Computed values

tetragonal CNTi2 in P4/mmm
functional: r2SCAN
average linear thermal expansion coefficient at 300 K: 6.8 ppm/°C
average linear CTE (300–1000 K): 8.5 ppm/°C
direction-averaged linear thermal expansivity at 300 K from a full quasi-harmonic calculation: 7.1 ppm/°C
electronic part of the thermal expansion: 0.1 ppm/°C
Grüneisen parameter γ at 300 K: 1.85
thermal pressure coefficient γV at 300 K: 5.6 MPa/K
measured: TiC0.5N0.5 (alloy, Fm-3m): linear thermal expansion coefficient = 8.8 10⁻⁶/K (298 to 1273 K, high-temperature powder XRD)

TiP2 in Pnma
functional: r2SCAN
average linear thermal expansion coefficient at 300 K: 10.1 ppm/°C
average linear CTE (300–1000 K): 11.3 ppm/°C
direction-averaged linear thermal expansivity at 300 K from a full quasi-harmonic calculation: 10.6 ppm/°C
Grüneisen parameter γ at 300 K: 1.60
thermal pressure coefficient γV at 300 K: 4.0 MPa/K
zero-point volume expansion: 0.71 % of volume

orthorhombic silicon triboride in Imma
functional: r2SCAN
average linear thermal expansion coefficient at 300 K: 3.6 ppm/°C
average linear CTE (300–1000 K): 5.8 ppm/°C
direction-averaged linear thermal expansivity at 300 K from a full quasi-harmonic calculation: 3.7 ppm/°C
Grüneisen parameter γ at 300 K: 0.80
thermal pressure coefficient γV at 300 K: 1.7 MPa/K
zero-point volume expansion: 1.01 % of volume

GaAl3As4 in P-43m
functional: r2SCAN
average linear thermal expansion coefficient at 300 K: 5.0 ppm/°C
average linear CTE (300–1000 K): 5.8 ppm/°C
direction-averaged linear thermal expansivity at 300 K from a full quasi-harmonic calculation: 5.1 ppm/°C
Grüneisen parameter γ at 300 K: 0.69
thermal pressure coefficient γV at 300 K: 1.1 MPa/K
zero-point volume expansion: 0.42 % of volume

tetragonal ordered BeTe0.5Se0.5 in I-42d
functional: r2SCAN
average linear thermal expansion coefficient at 300 K: 8.1 ppm/°C
average linear CTE (300–1000 K): 9.9 ppm/°C
direction-averaged linear thermal expansivity at 300 K from a full quasi-harmonic calculation: 8.3 ppm/°C
Grüneisen parameter γ at 300 K: 0.95
thermal pressure coefficient γV at 300 K: 1.6 MPa/K
zero-point volume expansion: 0.87 % of volume

inverse perovskite Ca3OSn
functional: r2SCAN
average linear thermal expansion coefficient at 300 K: 14.8 ppm/°C
average linear CTE (300–1000 K): 15.6 ppm/°C
direction-averaged linear thermal expansivity at 300 K from a full quasi-harmonic calculation: 15.8 ppm/°C
Grüneisen parameter γ at 300 K: 1.54
thermal pressure coefficient γV at 300 K: 2.6 MPa/K
zero-point volume expansion: 0.67 % of volume

YMn2Ge2 in I4/mmm
functional: r2SCAN
average linear thermal expansion coefficient at 300 K: 13.4 ppm/°C
average linear CTE (300–1000 K): 13.8 ppm/°C
direction-averaged linear thermal expansivity at 300 K from a full quasi-harmonic calculation: 14.3 ppm/°C
electronic part of the thermal expansion: -0.1 ppm/°C
Grüneisen parameter γ at 300 K: 1.53
thermal pressure coefficient γV at 300 K: 3.3 MPa/K

chalcopyrite zinc germanium arsenide
functional: r2SCAN
average linear thermal expansion coefficient at 300 K: 7.2 ppm/°C
average linear CTE (300–1000 K): 7.7 ppm/°C
direction-averaged linear thermal expansivity at 300 K from a full quasi-harmonic calculation: 7.4 ppm/°C
Grüneisen parameter γ at 300 K: 0.86
thermal pressure coefficient γV at 300 K: 1.5 MPa/K
zero-point volume expansion: 0.40 % of volume